Calculated properties

triclinic Hf7MoO16 (space group P1); r2SCAN0 (remark: the magnetic order is undecided); largest atomic moment 1.12 μB; magnetisation 0.09 T; lead of parallel spins over the best other order 0.0 meV per magnetic atom
orthorhombic CoO6Y3 (space group Cmc2_1); r2SCANh; largest atomic moment 2.80 μB; magnetisation 0.35 T; lead of parallel spins over the best other order 1 meV per magnetic atom
Magnéli phase O9V5 (space group P-1); HSE06 (remark: the magnetic order is undecided); largest atomic moment 1.52 μB; magnetisation 0.58 T; lead of parallel spins over the best other order 0.0 meV per magnetic atom
monoclinic CuF4Na2 (space group P2_1/c); r2SCAN+U+rVV10 (remark: the magnetic order is undecided); largest atomic moment 0.80 μB; magnetisation 0.14 T; lead of parallel spins over the best other order 0.0 meV per magnetic atom
hexagonal Sb3Y5 (space group P6_3/mcm); r2SCAN+rVV10 (remark: the magnetic order is undecided); largest atomic moment 0.26 μB; magnetisation 0.07 T; size of the spin polarisation at Fermi level 14 %; lead of parallel spins over the best other order 1 meV per magnetic atom
cubic CaH6MnNa (space group F-43m); r2SCAN+rVV10; largest atomic moment 1.53 μB; magnetisation 0.00 T; lead of parallel spins over the best other order -4 meV per magnetic atom
tetragonal GdRu2Ta (space group P4/mmm); r2SCAN; largest atomic moment 7.11 μB; magnetisation 1.14 T; size of the spin polarisation at Fermi level 26 %; lead of parallel spins over the best other order 12 meV per magnetic atom
rhombohedral B6BiFeO18Sr6 (space group R-3); r2SCAN (remark: the magnetic order is undecided); largest atomic moment 3.98 μB; magnetisation 0.15 T; lead of parallel spins over the best other order 0.0 meV per magnetic atom
rhombohedral AsC2Sc4 (space group R-3m); r2SCAN (remark: the magnetic order is undecided); largest atomic moment 0.05 μB; magnetisation 0.05 T; size of the spin polarisation at Fermi level 36 %
monoclinic AgN48W23 (space group C2); r2SCAN (remark: the magnetic order is undecided); largest atomic moment 0.33 μB; magnetisation 0.02 T; size of the spin polarisation at Fermi level 90 %; lead of parallel spins over the best other order 0.0 meV per magnetic atom
rhombohedral Co7La2 (space group R-3m); r2SCAN; largest atomic moment 1.88 μB; magnetisation 0.81 T; size of the spin polarisation at Fermi level 69 %; lead of parallel spins over the best other order 13 meV per magnetic atom; vs observed: Co7La2 (P63/mmc): saturation moment per atom = 0.733 μB
tetragonal Ga2O4V (space group P4_122); r2SCAN+U; largest atomic moment 2.16 μB; magnetisation 0.00 T; lead of parallel spins over the best other order -176 meV per magnetic atom
orthorhombic BaCr2O4 (space group Pmmn); r2SCAN; largest atomic moment 2.38 μB; magnetisation 0.00 T; lead of parallel spins over the best other order -36 meV per magnetic atom
SmNbRu2 (space group P4/mmm); r2SCAN (remark: 4f moments left out); largest atomic moment 0.12 μB; magnetisation 0.03 T; size of the spin polarisation at Fermi level 37 %
orthorhombic B4MnVW2 (space group Pmm2); r2SCAN; largest atomic moment 2.57 μB; magnetisation 0.41 T; size of the spin polarisation at Fermi level 8 %; lead of parallel spins over the best other order 6 meV per magnetic atom
cubic EuPd4Pr (space group F-43m); r2SCAN (remark: 4f moments left out); largest atomic moment 6.83 μB; magnetisation 0.71 T; size of the spin polarisation at Fermi level 0.00 %; lead of parallel spins over the best other order 4 meV per magnetic atom
rhombohedral La7O48PbY24 (space group R-3); HSE06 (remark: the magnetic order is undecided); largest atomic moment 0.18 μB; magnetisation 0.01 T
cubic Ir2O7Sr2 (space group Fd-3m); r2SCAN (remark: the magnetic order is undecided); largest atomic moment 0.19 μB; magnetisation 0.08 T; size of the spin polarisation at Fermi level 59 %; lead of parallel spins over the best other order 2 meV per magnetic atom
rhombohedral Mg3O6Ru (space group R3); r2SCAN; largest atomic moment 1.12 μB; magnetisation 0.23 T; size of the spin polarisation at Fermi level 100 %; lead of parallel spins over the best other order 42 meV per magnetic atom
monoclinic Lu12O28RuTa3 (space group C2); r2SCAN; largest atomic moment 1.55 μB; magnetisation 0.00 T; lead of parallel spins over the best other order -3 meV per magnetic atom
perovskite GdO3Sc; HSE06 (remark: the magnetic order is undecided); largest atomic moment 6.86 μB; magnetisation 0.00 T; lead of parallel spins over the best other order -1 meV per magnetic atom
orthorhombic Mn2O5Sr2 (space group Pbam); r2SCAN; largest atomic moment 3.06 μB; magnetisation 0.00 T; lead of parallel spins over the best other order -82 meV per magnetic atom; vs observed: ordered moment = 3.44 μB (for Mn, at 20 K, by neutron diffraction, on a powder)
tetragonal F6Fe2Li (space group P4_2nm); r2SCAN+U; largest atomic moment 4.08 μB; magnetisation 0.00 T; lead of parallel spins over the best other order -36 meV per magnetic atom
columbite FeNb2O6; HSE06 (remark: the magnetic order is undecided); largest atomic moment 3.49 μB; magnetisation 0.45 T; lead of parallel spins over the best other order 0.0 meV per magnetic atom; vs observed: ordered moment = 3.87 μB (for Fe, 4.2 K)
orthorhombic B4VW2 (space group Immm); r2SCAN; largest atomic moment 0.46 μB; magnetisation 0.00 T; size of the spin polarisation at Fermi level 0.00 %; lead of parallel spins over the best other order -9 meV per magnetic atom
monoclinic Ge2MnSe4 (space group C2/m); HSE06+D3; largest atomic moment 4.47 μB; magnetisation 0.00 T
hexagonal FeNb3Se6 (space group P6_322); r2SCAN; largest atomic moment 3.24 μB; magnetisation 0.00 T; size of the spin polarisation at Fermi level 0.00 %; lead of parallel spins over the best other order -6 meV per magnetic atom
tetragonal Ce2MgNi2 (space group P4/mbm); r2SCAN+rVV10 (remark: the magnetic order is undecided); largest atomic moment 0.46 μB; magnetisation 0.12 T; size of the spin polarisation at Fermi level 32 %; lead of parallel spins over the best other order 4 meV per magnetic atom
tetragonal CaFeO2 (space group P-42_1m); HSE06; largest atomic moment 3.36 μB; magnetisation 0.00 T; lead of parallel spins over the best other order -215 meV per magnetic atom
tetragonal Ba2O5Ti2 (space group P4/mmm); r2SCAN; largest atomic moment 0.32 μB; magnetisation 0.00 T; size of the spin polarisation at Fermi level 0.00 %; lead of parallel spins over the best other order -14 meV per magnetic atom
cubic RuTcV2 (space group Fm-3m); r2SCAN; largest atomic moment 0.48 μB; magnetisation 0.14 T; size of the spin polarisation at Fermi level 61 %; lead of parallel spins over the best other order 7 meV per magnetic atom
Gd2Zr2O7 (space group Fd-3m); HSE06; largest atomic moment 6.87 μB; magnetisation 0.00 T; lead of parallel spins over the best other order -1 meV per magnetic atom